We ran r2SCAN meta-GGA on the (11-24) facet of BaPtZn (space group No. 194) and found that its surface energy per unit area is 0.67 J/m².
We ran r²SCAN+rVV10 on the (211) surface of Ti3Pt (space group Pm-3n) and found that its surface energy per unit area is 2.44 J/m².
We ran HSE06 with spin-orbit coupling where it matters, averaged at 300 K, over all directions on Ga4AsP3 (space group P-43m) and found that its average hole effective mass (HSE06) is 0.45 m_0.
When ordered Hf0.5Ti2.5C2 (space group No. 12) is calculated with DFT (PBEsol), the modulus of rigidity (G) is 121 GPa and the Young's modulus is 297 GPa.
When ordered Cd0.2Zn0.8Se (space group No. 119) is calculated with HSE06 hybrid DFT, the calculated minimum direct energy gap is 2.16 eV. Experimentally, Cd0.2Zn0.8Se (alloy, zincblende, F-43m) has a band gap of 2.37 eV (film, 300 K, spectroscopic ellipsometry).
When the (101) facet of CdMgP4Sn2 (space group No. 82) is calculated with r²SCAN+rVV10, the surface energy per unit area is 0.88 J/m².
When Cu2S3SeSiZn (space group No. 7) is calculated with r2SCAN meta-GGA, the cell volume per atom is 18.7 A^3/atom.
We ran r2SCAN meta-GGA on an interstitial Cl atom (Cl_i) in C5MoZr4 (space group No. 166) (remark: with one C atom pushed out of its site) and found that its V(host + one Cl atom) − V(host) is 30.3 Å^3.
We ran r2SCAN meta-GGA on O6Si2Ti (space group No. 5) and found that its crystal density is 2.58 g/cm3, its formation energy with respect to competing phases is 53 meV per atom and its cohesive energy is 6.52 eV atom⁻¹.
We ran r2SCAN meta-GGA on Al2Hf (space group No. 227) and found that its bulk modulus B is 128 GPa.
When Ag3LaS3 (space group No. 148) is calculated with r2SCAN meta-GGA, the modulus of rigidity (G) is 22 GPa and the Young's modulus is 58 GPa.
We ran r²SCAN+U on LiNi2O4 (space group Imma) and found that its ΔEf is -1.23 eV atom⁻¹.